{"formula": "double perovskite BYNO", "case": "uniaxial strain ε = +1% along [111]", "expt.": "unstrained Ba2YNbO6 (Fm-3m): volume 14.99 Å³/atom (diffraction)", "xc": "DFT (PBEsol)", "atomic volume [Å³/atom]": 14.9}
{"formula": "intermetallic CoTiAl6", "sg": "P-6m2", "xc": "MACE-MPA-0 (machine-learned potential)", "bulk modulus [GPa]": 119}
{"formula": "intermetallic WCo2Pt", "sg": "I4/mmm", "case": "at p = 5 GPa", "xc": "WC", "calculated VBM–CBM gap [eV]": 0.00}
{"formula": "intermetallic NaZnGa2", "sg": "Cmcm", "xc": "DFT (PBEsol)", "calculated VBM–CBM gap [eV]": 0.00}
{"formula": "B2NP", "sg": "P3m1", "xc": "DFT (LDA)", "near-Fermi-level density of states (DOS, window half-width ≈ 0.4 eV) [states/eV per atom]": 0.179}
{"formula": "UNiSb (uranium nickel antimonide)", "sg": "P63/mmc", "xc": "DFT (r2SCAN)", "remark": "doubtful: this method may have relaxed the cell to another structure than the given one", "atomic volume [Å³/atom]": 19.3}
{"formula": "3R-silver indium oxide", "case": "(11-20) in-plane biaxial strain of -3%", "xc": "GAM", "electron effective mass [m_e]": 0.28}
{"formula": "Sr3Mg2P4 (strontium magnesium phosphide)", "sg": "C2/m", "xc": "DFT (r2SCAN)", "unit-cell parameter a [Å]": 16.02, "lattice constant b [Å]": 4.337, "lattice constant c [Å]": 6.847, "mass per unit volume [g/cm³]": 3.275, "mean nearest-neighbour distance [Å]": 2.668, "cell angle beta (conventional cell) [degrees]": 111.9}